According to PBE0@PBE, a neutral Va_O center (next to 2 Al and 1 Ga) in Na2GaAlO4 in C2/m (periodic cell with 32 atoms) has a theoretical largest energy gap near the Fermi level of 4.335 eV and a theoretical HOMO-LUMO gap of 4.335 eV. At the HSE06@PBE level, a (0001)-oriented surface of beta-Ge3N4 in P6_3/m (6.2 Å slab) shows a theoretical electronic band gap of 2.18 eV. According to r2SCAN meta-GGA, Y2C electride in R-3m has an average DOS within approximately ±0.2 eV of the Fermi level of 0.773 states/eV per atom and a mean Fermi velocity ⟨vF⟩ of 2.294 10⁵ m/s. At the PET-MAD-S 1.6 (machine-learned potential) level, a (11-20)-oriented surface of AlIr in R-3m (4.2 Å slab) shows a surface energy γ of 2.33 J m⁻². According to r2SCAN meta-GGA, a neutral Va_Al center in InGaAlSb3 in P3m1 (periodic cell with 24 atoms) has an average outward relaxation of the first-neighbor shell around the defect of -0.502 angstrom and a largest host-atom relaxation distance of 2.047 angstrom. At the WC level, a (110)-oriented surface of tetrataenite (NiFe) (8.7 Å slab) shows an average DOS within approximately ±0.2 eV of the Fermi level of 0.919 states/eV per atom and a maximum local spin moment of 2.908 μB. At the PET-OMat-S (machine-learned potential) level, a (100)-oriented surface of VCoB2 in I-4m2 (5.9 Å slab) shows a surface energy γ of 3.51 J m⁻². In the lab, Bi2Te2Se (R-3m) shows a band gap of 0.3 eV (n-type). According to PBE+D3(BJ), Bi2Te2Se in R3m has a theoretical minimum vertical band gap of 0.371 eV. According to MACE-MPA-0 (machine-learned potential), an Al_Co center in MnCoB4 in Pmm2 (1-in-4 replacement) has a substitution energy of 1.17 eV. When the (10-10) surface of ZnO (P63mc) is measured, the electron affinity is 4.6 eV (single crystal, (10-10) face, sputtered and annealed, extrapolated to time zero after annealing, ARUPS). At the HSE06@PBE level, a (10-10)-oriented surface of B4 ZnO (5.7 Å slab) shows an electron affinity χ of 4.42 eV. Experiment gives ScAlO3 (Pnma) a volume of 9.30 Å³/atom (283 K, diffraction). At the MACE-MPA-0 (machine-learned potential) level, ScAlO3 in R3c shows a volume of 10.0 Å^3/atom. At the vdW-DF-cx level, a sheet of Hf3SSe2Te3 in Cm (2 layers) shows an average DOS within approximately ±0.2 eV of the Fermi level of 0.202 states/eV per atom. At the DFT (PBEsol) level, a 2D sheet of WS2 shows an electron affinity χ of 3.76 eV. According to PBEsol+D3(BJ), a (11-20)-oriented surface of InGaAsSb in R3m (8.8 Å slab) has an electron affinity χ of 4.04 eV. At the MACE-MPA-0 (machine-learned potential) level, Pd2GeSi in Pmn2_1 shows a volume of 15.5 Å^3/atom. At the DFT (PBEsol) level, the (110) surface of Ti2NbN3 in I4/mmm (6.4 Å film) shows a work function Φ of 2.96 eV.